EAM (force field) run on Ni2Co5Pt3 (P3m1) (remark: without LO-TO splitting) finished: highest zone-center phonon = 311 cm⁻¹
PET-OMat-S (machine-learned potential) run on Pt2AuAg (P2/m), -0.75% biaxial strain in the (001) plane finished: volume = 16.4 Å³ per atom
PBE run on TiSiC2 (P-4m2) (remark: without LO-TO splitting) finished: highest zone-center phonon = 747 cm⁻¹
r2SCAN+rVV10 run on NbTiS4 (P-3m1) (remark: doubtful: it includes the strain energy of another functional's geometry) finished: formation energy = -1.39 eV per atom
LDA run on LiInO2 (I41/amd) finished: calculated band gap = 2.07 eV; vs observed: optical gap 4.0 eV (from a Tauc plot, at an unstated temperature, by diffuse reflectance, on a powder)
optB88-vdW run on hexagonal NbWTe4 (P-6m2), +1% biaxial strain in the (0001) plane finished: density of states within about 0.2 eV of the Fermi level = 0.555 states/eV per atom
rev-vdW-DF2 run on orthorhombic AuInClBr (Amm2), on the lattice of AgInClBr finished: calculated band gap = 0.00 eV
vdW-DF-cx run on cubic Cr3GaO (Pm-3m), at 5 GPa (remark: without LO-TO splitting) finished: highest zone-center phonon = 527 cm⁻¹
PW91 run on rhombohedral WTiCAl (R3m) finished: density of states within about 0.2 eV of the Fermi level = 0.613 states/eV per atom, mean Fermi velocity = 3.233 10⁵ m/s
SevenNet-0+D3(BJ) (machine-learned potential) run on cubic Li3SrGaTe4 (P-43m) finished: volume = 30.7 Å³ per atom
r²SCAN run on hexagonal Gd2O3, +2% biaxial strain in the (0001) plane finished: calculated band gap = 4.01 eV; vs observed: unstrained Gd2O3 (Ia-3): band gap 5.4 eV (at an unstated temperature)
PET-OMat-S (machine-learned potential) run on cubic BeCu2 (Fd-3m) finished: formation energy = 0.35 eV per atom
PBE run on orthorhombic PtPdSi2 (Pmc21), -1% biaxial strain in the (001) plane finished: longest distance from Pt to its first shell of neighbours = 2.939 Å, strain normal to the (001) plane = 1.023 %
PBE run on orthorhombic GeHf2O6 (C222), +0.5% biaxial strain in the (100) plane finished: calculated smallest direct gap = 4.473 eV
rev-vdW-DF2 run on MgGe2Sn3O6 (P4mm) finished: calculated smallest direct gap = 1.978 eV
PBEsol run on hexagonal Ti2AlN (P63/mmc), -1% biaxial strain in the (10-10) plane finished: density of states within about 0.2 eV of the Fermi level = 0.454 states/eV per atom, energy relative to the unstrained cell = 2.950 meV/atom, mean in-plane stress, positive in tension = -3.798 GPa